compound & space group & case & functional & remark & result & experimental value \\
\hline
chalcopyrite copper gallium telluride & - & - & DFT-r2SCAN & - & electronic permittivity by r2SCAN 11.71 & electronic permittivity 8 (chalcopyrite, from refractive index squared) \\
SrBi2Ta2O9 & I4/mmm & (101) surface & r²SCAN+rVV10 & from the mean of two faces 1.4 eV apart; about 0.9 eV more on a face of like energy; the crystal distorts in a learned potential & semilocal electron affinity 2.97 eV; semilocal ionisation energy 5.67 eV & SrBi2Ta2O9 (Cmc21): electron affinity 3.4 eV (film, XPS) \\
Ga2 Ge1 O5 & Cmcm, orthorhombic & - & DFT-r2SCAN & - & binding energy of a hydrogen-like donor 20.4 meV; orbital radius of a hydrogen-like donor 22.5 Å; static permittivity that screens a point charge 15.9 & - \\
indium sulfide iodide & Pmmn, orthorhombic & - & r²SCAN+rVV10 & - & barrier to sliding 5.06 meV/Å² & - \\
Nb2 O8 Zn1 Zr1 & C2/c, monoclinic & - & r²SCAN+rVV10 & - & net magnetic moment 0.00 μB per atom & - \\
Al1 As1 Se3 & Cmc2_1, orthorhombic & - & an optimally tuned hybrid with spin-orbit coupling & - & calculated band gap 1.70 eV & - \\
Al1 B2 Co2 & Cmmm, orthorhombic & (111) facet & the study of adsorption in BEEF-vdW (on RPBE's structures) & - & spread of the adsorption energy of O over BEEF-vdW's ensemble 0.29 eV & - \\
MgO & Fm-3m & interstitial F & the study of a defect (r²SCAN, against HSE06's band edges) & - & defect's formation energy in mid-gap, under the growth that favours it 4.77 eV; interstitial's formation energy in mid-gap, from its element 1.44 eV & - \\
Ca8 O38 Sb1 Ta11 & P2, monoclinic & (011) facet & DFT-r2SCAN & - & surface energy 1.06 J/m² & - \\
rhombohedral bismuth telluride & - & - & vdW-DF-cx & - & calculated least direct gap 0.26 eV & smallest direct gap 0.18 eV \\
Ni1 Sc1 Sr1 & Cmcm, orthorhombic & - & DFT-r2SCAN & - & formation energy -0.16 eV per atom & - \\
Mg4 Se5 Zn1 & P3m1, trigonal & - & r²SCAN+rVV10 & - & net magnetic moment 0.00 μB per atom & - \\
Hf5TaC6 & C2/m & - & DFT-r2SCAN & - & density 12.98 g/cm³; energy above competing phases -6 meV/atom; cohesive energy 8.17 eV/atom; states at Fermi level 0.15 per eV per atom & - \\
Ag1 Ta2 Te4 & Pm, monoclinic & (10-1) facet & the study of adsorption in HSE06 (starting from r²SCAN+rVV10's structures) & on one of two sides that nearly tie & adsorption energy of CO by HSE06 -1.17 eV & - \\
Hf1 Zr3 & P6_3/mmc, hexagonal & (10-10) facet & RPA, on RPBE's structures & - & adsorption energy of CO in the RPA -2.94 eV & - \\
ZnAlAsSe & R3m & - & an optimally tuned hybrid (PBE-based) & - & tuned share of exact exchange at short range 32.2 %; spread of the Wannier function that it's tuned on 3.33 Å² & - \\
CaGdMg2 & Fm-3m & - & r²SCAN+rVV10 & - & density 3.49 g/cm³; energy above competing phases 23 meV/atom; cohesive energy 2.61 eV/atom; states at Fermi level 0.54 per eV per atom & - \\
Bi15 O48 V1 Y16 & P1, triclinic & - & DFT-r2SCAN & - & calculated band gap 1.06 eV & - \\
cubic barium zirconate & - & Li_i center & the study of a defect (r²SCAN, against HSE06's band edges) & - & defect's formation energy in mid-gap, under the growth that favours it -0.42 eV; mid-gap cost of interstitial Li from its element -0.42 eV & - \\
In5Bi3 & I4/mcm & - & r²SCAN+rVV10 & - & volume 28.2 Å³ per atom & - \\
O8 Pb2 Ti3 & C2/m, monoclinic & (100) facet & the study of adsorption in HSE06 (starting from r²SCAN's structures) & - & adsorption energy of H by HSE06 0.39 eV & - \\
ScVO4 & Cmcm & - & DFT-HSE06 & - & net magnetic moment 0.00 μB per atom & - \\
As4 Be1 Sn2 Zn1 & I-4, tetragonal & C_As center & the study of a defect (r²SCAN, against HSE06's band edges) & - & defect's formation energy in mid-gap, under the growth that favours it 2.32 eV; defect's formation energy in mid-gap on its cheapest site, under the growth that favours it 2.32 eV & - \\
Mg2 N3 Ta1 & Cmc2_1, orthorhombic & - & DFT-r2SCAN & - & bulk modulus 130 GPa & - \\
In15MoSe16S8 & Cm & - & r²SCAN+rVV10 & - & bulk modulus 19 GPa & - \\
Ba24 Mo7 Ni1 O48 & P1, triclinic & - & DFT-r2SCAN & - & formation energy -2.71 eV per atom & - \\
La3InTe2 & Immm & - & DFT-r2SCAN & - & density 6.24 g/cm³; energy above competing phases 22 meV/atom; cohesive energy 4.56 eV/atom; states at Fermi level 0.30 per eV per atom & - \\
Th3Pd4 & R-3 & (01-12) surface & r²SCAN+rVV10 & - & surface energy 1.56 J/m² & - \\
C4H4N2S2 & P2_1/c, monoclinic & - & r²SCAN+rVV10 & - & volume 12.1 Å³ per atom & volume 12.24 Å³/atom (100 K, diffraction) \\
PbSb2O6-type calcium metaantimonate & - & - & DD-RSH-CAM with spin-orbit coupling & - & calculated excess of the least direct gap over the band gap by DD-RSH-CAM 0.26 eV & - \\
Ho3GaO6 & Cmc21 & - & DFT-HSE06 & 4f levels left out & calculated least direct gap 5.47 eV & - \\
Al4 In1 Rh5 & P4/mmm, tetragonal & - & r²SCAN, from the Fermi surface & - & mean plasma frequency 4.61 eV & - \\